First-principles data

ordered Mg0.4Zn0.6O [I-4m2] by MVS -> harmonic mean of the directional hole effective masses 1.145 m₀
LaCuIn [P63/mmc] by GGA-PBEsol (remark: without LO-TO splitting) -> highest phonon wavenumber at q = 0 (without LO–TO splitting) 166 cm^-1
face-centered cubic gold, +3% uniaxial strain parallel to [001] by GGA-PBEsol -> basal-plane resistivity due to electron-phonon scattering at 300 K 2.439 μΩ-cm, c-axis resistivity due to electron-phonon scattering at 300 K 2.515 μΩ-cm, EPC constant λ 0.173, electron MFP at 300 K 35.41 nm [observed: unstrained Au (Fm-3m): electron–phonon coupling constant = 0.13 (femtosecond pump-probe reflectivity); unstrained Au (fcc, Fm-3m): resistivity = 2.4 μΩ cm (293 K), resistivity = 2.35 μΩ cm (293 K)]
MoV2 [I4/mmm] by GGA-PBEsol -> basal-plane resistivity scaling figure of merit (ρ0λ) 4.770 10⁻¹⁶ Ω m², product of resistivity and electron mean free path along the c direction 5.485 10⁻¹⁶ Ω m²
AuV2Ti2 [I4/mmm] by GGA-PBEsol -> ρ(300 K) 46.3 μΩ-cm
ordered Mg0.5Cd0.5O [Pmmn] by vdW-DF-C09 (remark: doubtful: it includes the strain energy of another functional's geometry) -> enthalpy of formation -2.10 eV atom⁻¹
ordered In0.75Al0.25As [P3m1], +1.5% (0001) biaxial strain by PET-OMAD-S (machine-learned potential) -> lowest zone-center optical phonon frequency (negative if imaginary) 36.26 cm^-1
TeO2 (tellurium dioxide) [Fdd2] by TM -> volume per atom 15.1 Å³/atom [observed: TeO2 (P41212): volume = 14.66 Å³/atom (diffraction)]
Zn2TiGe [P4/mmm] by HSE06 hybrid DFT -> theoretical electronic band gap 0.00 eV
Ni2YGe2 [I4/mmm] by MN15-L -> density of states within about 0.2 eV of the Fermi energy 0.638 states/eV per atom
AuNi5 [P4/mmm] by PET-OMat-S (machine-learned potential) -> bulk modulus K 187 GPa
ordered Ge0.75Si0.25 [P-4m2], -1.5% uniaxial strain parallel to [001] by r2SCAN0 -> theoretical electronic band gap 1.58 eV
BaAl2Sn3 [P6/mmm] by r2SCAN meta-GGA -> Drude ħω_p (rms average over x, y and z) 6.587 eV, bare in-plane plasma frequency ωp,ab 6.562 eV, c-axis unscreened plasma energy 6.637 eV, orientation-averaged ρλ product 11.54 10⁻¹⁶ Ω m², basal-plane resistivity scaling figure of merit (ρ0λ) 11.55 10⁻¹⁶ Ω m², product of resistivity and electron mean free path along the c direction 11.54 10⁻¹⁶ Ω m²
Zn3PdNi2 [P4/mmm], fixed Rh2PdZn3 cell by r2SCAN meta-GGA -> product of resistivity and electron mean free path along the c direction 10.10 10⁻¹⁶ Ω m²
Co2FeLa [R-3m] by r2SCAN meta-GGA -> unit cell dimension a 4.086 angstrom, c lattice constant 15.27 angstrom, density 7.053 g cm⁻³, mean nearest-neighbour distance 2.507 angstrom
AgInSnTe4 [I-4] by SCAN+rVV10 -> enthalpy of formation -0.21 eV atom⁻¹